Simulation summary

HSE06 predicts that PbGe5Se6 (space group P-62m) has a volume of 23.8 Å³ per atom. PBEsol predicts that Li2SrPH (space group Cmcm) has a volume of 15.8 Å³ per atom. HSE06 predicts that trigonal Ba3As2S8 (space group No. 164) has a volume of 27.0 Å³ per atom. r²SCAN+rVV10 predicts that monoclinic Co2TiZrGe2 (space group No. 8) has a volume of 14.6 Å³ per atom. WC gives La2AgSi2 (space group C2/m) a volume of 23.8 Å³ per atom. As measured, GaAu (Pnma) has a volume of 17.14 Å³/atom (diffraction). r²SCAN predicts that hexagonal GaAu (space group No. 194) has a volume of 18.7 Å³ per atom. PBEsol predicts that monoclinic IrLi2Na2O4 (space group No. 12) has a volume of 11.2 Å³ per atom. PBEsol predicts that GaAlNP (space group Pmc21) has a volume of 15.0 Å³ per atom. MACE-MPA-0 (machine-learned potential) predicts that HfZrMoIr (space group F-43m) has a volume of 17.8 Å³ per atom. LDA predicts that tetragonal ZnCaSi2N4 (space group No. 82) has a volume of 10.9 Å³ per atom. r²SCAN predicts that tetragonal GaAg2Y3 (space group No. 123) has a volume of 23.5 Å³ per atom. PBEsol gives orthorhombic Re3Ti5 (space group No. 25) a volume of 15.3 Å³ per atom. rev-vdW-DF2 predicts that In3GaTeSe3 (space group Pm) has a volume of 30.2 Å³ per atom. TM gives spinel CdAl2O4 (space group Fd-3m) a volume of 10.6 Å³ per atom. MACE-MPA-0 (machine-learned potential) predicts that tetragonal CuNi6Al (space group No. 123) has a volume of 11.2 Å³ per atom. HSE06 predicts that orthorhombic Al6Rh3Co2Ru (space group No. 25) has a volume of 12.5 Å³ per atom. PBEsol predicts that PtSbAs (space group P213) has a volume of 20.1 Å³ per atom. SevenNet-0+D3(BJ) (machine-learned potential) gives orthorhombic GaAuSe2 (space group No. 33) a volume of 24.2 Å³ per atom. r²SCAN gives InCu3Au4Sn4 (space group C2/m) a volume of 19.5 Å³ per atom. PET-OMat-S (machine-learned potential) predicts that tetragonal GaCuSrN (space group No. 129) has a volume of 17.7 Å³ per atom. As measured, IrZr (Pm-3m) has a volume of 18.26 Å³/atom (diffraction). r²SCAN gives orthorhombic IrZr (space group No. 63) a volume of 18.3 Å³ per atom. MACE-MPA-0 (machine-learned potential) gives orthorhombic AlGa2N2As (space group No. 44) (remark: doubtful: it relaxed to a cell whose proportions differ from the given one's by over 8%) a volume of 14.7 Å³ per atom. TPSS predicts that orthorhombic CdCa2AsSb (space group No. 36) has a volume of 28.1 Å³ per atom. MACE-MPA-0 (machine-learned potential) predicts that orthorhombic Al2Au2U (space group No. 67) (remark: not the ground state) has a volume of 19.8 Å³ per atom.